Calculated properties

PBEsol run on silver thioaluminate (space group P3m1, no. 156) finished: lowest q = 0 optical phonon frequency ν_opt (minus sign if imaginary) = 46.61 cm-1
HSE06 run on alpha-molybdenum monoboride, +1.6% (100) biaxial strain finished: lowest q = 0 optical phonon frequency ν_opt (minus sign if imaginary) = 158.1 cm-1
PBEsol run on Mo3Cr5 (space group P4/mmm, no. 123) finished: lowest q = 0 optical phonon frequency ν_opt (minus sign if imaginary) = 83.95 cm-1
r2SCAN run on AlInTeS5 (space group P1, no. 1), fixed InGaTeS5 cell finished: lowest q = 0 optical phonon frequency ν_opt (minus sign if imaginary) = 45.48 cm-1
PBEsol run on Cs2LiAuF6 (space group I4/mmm, no. 139), +6.75% shear, axes [110] and [001] finished: lowest q = 0 optical phonon frequency ν_opt (minus sign if imaginary) = 50.98 cm-1, mean clamped-ion dielectric constant = 2.768, direction-averaged n(0) = 1.664
r2SCAN run on Ta8Hg (space group I4/mmm) finished: lowest q = 0 optical phonon frequency ν_opt (minus sign if imaginary) = 75.09 cm-1
r2SCAN run on Lu2Ga2P2SbAs (space group P2, no. 3), fixed In2Ga2P2SbAs cell finished: lowest q = 0 optical phonon frequency ν_opt (minus sign if imaginary) = 18.87 cm-1
PBEsol run on Hf2CuC (space group P63/mmc, no. 194) finished: lowest q = 0 optical phonon frequency ν_opt (minus sign if imaginary) = 19.72 cm-1
HSE06 run on FePt2In (space group P4/mmm, no. 123) (remark: not the ground state) finished: lowest q = 0 optical phonon frequency ν_opt (minus sign if imaginary) = 33.60 cm-1
PBEsol run on In2ScAlO6 (space group R-3) finished: lowest q = 0 optical phonon frequency ν_opt (minus sign if imaginary) = 103.4 cm-1, mean clamped-ion dielectric constant = 4.700, directionally averaged lattice thermal conductivity κ_L at 300 K = 4.390 W/(m K), basal-plane (⊥ c) lattice thermal conductivity at T = 300 K = 4.523 W/(m K), κ_ph ∥ c at 300 K = 4.125 W/(m K), direction-averaged lattice contribution to the thermal conductivity at 300 K with every element isotopically pure = 4.392 W/(m K)
PBEsol run on chalcopyrite lithium indium ditelluride (space group I-42d, no. 122) finished: lowest q = 0 optical phonon frequency ν_opt (minus sign if imaginary) = 38.75 cm-1, directionally averaged lattice thermal conductivity κ_L at 300 K = 3.131 W/(m K), basal-plane (⊥ c) lattice thermal conductivity at T = 300 K = 2.743 W/(m K), κ_ph ∥ c at 300 K = 3.906 W/(m K), direction-averaged lattice contribution to the thermal conductivity at 300 K with every element isotopically pure = 3.167 W/(m K)
MACE-MPA-0 (machine-learned potential) run on MgZn2In2Se6 (space group P1) finished: lowest q = 0 optical phonon frequency ν_opt (minus sign if imaginary) = 44.21 cm-1
SevenNet-l3i5+D3(BJ) (machine-learned potential) run on In6NP4As (space group R3, no. 146), +2% (0001) biaxial strain finished: lowest q = 0 optical phonon frequency ν_opt (minus sign if imaginary) = 60.20 cm-1
HSE06 run on Ta2W2Cu (space group C2/m, no. 12), fixed Ta2W2Mo cell finished: lowest q = 0 optical phonon frequency ν_opt (minus sign if imaginary) = 68.05 cm-1
PBEsol run on anatase TiO2 (space group I41/amd), +0.8% uniaxial strain along [001] finished: lowest q = 0 optical phonon frequency ν_opt (minus sign if imaginary) = 137.0 cm-1, directionally averaged lattice thermal conductivity κ_L at 300 K = 9.312 W/(m K), κ_ph ∥ c at 300 K = 6.402 W/(m K) [measured: TiO2 (I41/amd): thermal conductivity = 4.3 W/(m K) (film, 345 nm, along c, 295 K, time-domain thermoreflectance); TiO2 (anatase, I41/amd): thermal conductivity = 5.7 W/(m K) (300 nm polycrystalline sputtered film, through-thickness, electrical conductivity below 3 S/m, pulsed light heating thermoreflectance)]
PET-OMat-S+D3(BJ) (machine-learned potential) run on Ag2HgGeTe4 (space group I-42m), +1.5% biaxial strain in the (100) plane, other dimensions held finished: lowest q = 0 optical phonon frequency ν_opt (minus sign if imaginary) = 20.29 cm-1
PET-OMat-S+D3(BJ) (machine-learned potential) run on BaCdPH (space group P63mc, no. 186) finished: lowest q = 0 optical phonon frequency ν_opt (minus sign if imaginary) = 59.99 cm-1
PET-OMat-S (machine-learned potential) run on L12 Ni3Sn (space group Pm-3m) finished: lowest q = 0 optical phonon frequency ν_opt (minus sign if imaginary) = 139.4 cm-1
PBEsol run on CaGa2TiO6 (space group R3, no. 146) finished: lowest q = 0 optical phonon frequency ν_opt (minus sign if imaginary) = 145.8 cm-1, mean clamped-ion dielectric constant = 4.952, direction-averaged n(0) = 2.225, optical anisotropy Δn (n_e − n_o) = -0.084
PET-OMat-S (machine-learned potential) run on TaIrRhZn (space group I-4m2, no. 119), uniaxial strain ∥ [001]: +1.5% finished: lowest q = 0 optical phonon frequency ν_opt (minus sign if imaginary) = 118.4 cm-1
PET-MAD-S 1.6 (machine-learned potential) run on Mo4S7Te (space group R3m) finished: lowest q = 0 optical phonon frequency ν_opt (minus sign if imaginary) = 100.6 cm-1
PBEsol run on Ti4Ta4SiGe3 (space group Amm2), +1.2% biaxial strain in the (100) plane finished: lowest q = 0 optical phonon frequency ν_opt (minus sign if imaginary) = -47.48 cm-1
PET-MAD-S 1.6+D3(BJ) (machine-learned potential) run on sulfurous anhydride (space group P1, no. 1), 2 GPa finished: lowest q = 0 optical phonon frequency ν_opt (minus sign if imaginary) = 75.75 cm-1
PBEsol run on K2CoF2Br2 (space group C2/m, no. 12), -1% (001) biaxial strain (remark: doubtful: the cell isn't fully relaxed) finished: lowest q = 0 optical phonon frequency ν_opt (minus sign if imaginary) = -46.24 cm-1